Calculated properties

formula	symmetry	functional	remark	calculated band gap [eV]	measured
AlTeBr	Pnnm	HSE06	-	3.68	-
andalusite-type Al₂GeO₅	-	HSE06	-	5.74	-
CsReO₄	F4̄3m, #216	PBE0	-	7.01	-
Er₂SiO₄Se	Pbcm, #57	r2SCAN	4f levels left out	3.22	-
ordered Mg₀.₂₅Cd₀.₅Zn₀.₂₅Sb	Pc, #7	HSE06	-	0.61	-
Rb4La2BiSbF16	P1	r2SCAN	-	4.92	-
ordered Gd₂W₂.₂₅Mo₀.₇₅O₁₂	R3, #146	HSE06	-	5.89	-
Zn₂SnSeSCl₄	Pcca, #54	r2SCAN+rVV10	-	1.62	-
ordered Mg₀.₁₂₅Cd₀.₈₇₅Te₂	P1̄, #2	HSE06	-	1.13	-
Ga2AlAs3	P3m1	HSEsol	-	1.67	-
K2WO3(TeO3)	P21/m	HSE06	-	4.43	-
Mg5CdS6	C2/m	HSE06	-	3.07	-
K5V10O27F	Pm	DD-RSH-CAM	-	5.19	-
Hf₃SiO₈	P4̄3m, #215	an optimally tuned hybrid with spin-orbit coupling	-	6.75	-
TmCuTe₂	P3m1, #156	r2SCAN+rVV10	4f levels left out	0.81	-
SiO₂	Fddd, #70	r2SCAN	-	6.55	SiO2 (phase not stated): band gap = 9.0 eV (indirect)
KGa3Al2SnP6	P3m1	HSE06	-	0.88	-
Ga(SeO₄)F	C2/c, #15	QSGW	-	8.04	-
IrBi₂	P2₁/c, #14	HSE06	without spin-orbit coupling	0.00	band gap = 0 eV (monoclinic, a metal, no gap)
TlGa₃Al₄I₁₆	P2, #3	r2SCAN	-	3.46	-
LiAlWSiN₄	R3m, #160	HSE06	-	1.52	-
iodargyrite (AgI)	-	HSE06 with spin-orbit coupling	-	2.25	band gap = 2.8 eV
ordered Mg₀.₅Zn₀.₅S	Pna2₁, #33	HSE06	-	3.96	-
GaSb	-	r2SCAN+rVV10	-	0.52	band gap = 0.67 eV (zincblende, 300 K)
KSc₂ZrO₂N₂	R3̄m, #166	r2SCAN+rVV10	-	0.00	-
LaTa2O5N	P21	G0W0 with spin-orbit coupling	-	3.97	-
Zr6C5N	C2/m	r2SCAN	-	0.00	-
Cu₃GaS₄	P4̄3m, #215	r2SCAN	-	0.00	-
Sr2MgNiMn4O12	C2/m	HSE06	-	3.22	-
LiSiB₆	Imma, #74	HSE06	-	2.13	-
NaGaAlSnAs₃	R3m, #160	r2SCAN	-	0.86	-
AgIn₃Sb₂Te₂	P4̄m2, #115	HSEsol	-	0.44	-